With GGA-PBEsol, we obtain for Zr3Ta5C8 [R-3m] a volume of 11.6 Å³/atom. With r²SCAN, we obtain for Na2ZnBr4 [Pnma] a volume of 29.5 Å³/atom. In experiments on it, the volume is 29.81 Å³/atom (diffraction). Calculations on TiO2-II [Pbcn] ((010) in-plane biaxial strain of -1.2%) with GFN1-xTB (tight binding) yield a volume of 9.0 Å³/atom. Experiment gives unstrained TiO2 (P42/mnm) a volume of 10.41 Å³/atom (diffraction). Calculations on WGeSi [Amm2] (-1% uniaxial strain along [010]) with r²SCAN yield a volume of 14.1 Å³/atom. With GGA-PBEsol, we obtain for AuSe2 [Pnnm] (remark: doubtful: it relaxed to a cell whose proportions differ from the given one's by over 8%) a volume of 23.9 Å³/atom. With AM05, we obtain for cubic LaFeO3 a volume of 11.0 Å³/atom. Measurements on LaFeO3 (Pnma) find a volume of 12.14 Å³/atom (275 K, diffraction). With GGA-PBEsol, we obtain for Fe2CoCu [Pmmm] a volume of 11.0 Å³/atom. Calculations on A7 Sb (pressure: 3 GPa) with GGA-PBEsol yield a volume of 28.1 Å³/atom. In the lab, Sb (R-3m) at ambient pressure shows a volume of 30.21 Å³/atom (299 K, diffraction).